DFT results

LaY2AlO6 in R3 was studied in DFT-LDA, where its calculated Eg equals 4.26 eV. The point defect W(Cr) in chrome carbide in R-3c (1 in 24) was studied in HSE (remark: doubtful: it includes the strain energy of another functional's geometry), where its substitutional energy equals -1.12 eV. Bi2SSeTe in P21/m was studied in r²SCAN-L (remark: doubtful: it includes the strain energy of another functional's geometry), where its ΔEf equals -0.37 eV/atom. Ge substituting for O (site 2 of 3) in BaNb2O6 in Pbam (1 in 24) was studied in GGA-PBEsol, where its calculated widest band gap in the vicinity of the Fermi level equals 1.956 eV and its calculated energy separation between the highest filled and lowest empty states equals 0.404 eV. Experiment gives undoped BaNb2O6 (C2221) a band gap of 3.77 eV (powder, diffuse reflectance). Within r²SCAN+SOC, the point defect Al(Hg) in ordered Cd0.5Hg0.5S0.5Te0.5 in I212121 (1 in 8) is found to have a calculated energy separation between the highest filled and lowest empty states of 0.000 eV. Within PET-OMAD-S (machine-learned potential), CdHg2Te3 in Cmc21 is found to have a Voigt–Reuss–Hill shear modulus of 11.28 GPa, an aggregate Young's modulus Y (VRH) of 30.86 GPa, a highest Γ-point phonon frequency of the simulation cell of 148.6 cm-1, a formation energy referenced to the P63mc phases of CdTe and HgTe of 3.125 meV/atom, a ν_VRH of 0.368 and a speed of sound (longitudinal, polycrystalline) of 2.741 km s⁻¹. Within HSE, a (110) film of Ru3Ir2NiAl2 (about 8 Å thick (on the ordered crystal's own axes)) is found to have a work function of 5.08 eV. Within HISS, Lu2Au2In in P4/mbm (remark: doubtful) is found to have a DOS within ~0.2 eV of EF of 0.443 states/eV per atom. Within GGA-PBEsol, trirutile Cr2TeO6 (remark: doubtful) is found to have a mean atomic volume of 10.5 A^3/atom. In experiments on it, the volume is 10.35 Å³/atom (diffraction). Within HSE03, Ta3Au2 in I4/mmm is found to have a DOS within ~0.2 eV of EF of 0.506 states/eV per atom. A sheet of InSiS3 in P-31m (2 layers) was studied in r²SCAN+D3(BJ), where its cleavage energy equals 0.29 J m-2. The (11-20) surface plane of CoPt2Ni in R-3m (12.0 Å film) was studied in r²SCAN+rVV10, where its calculated Eg equals 0.00 eV.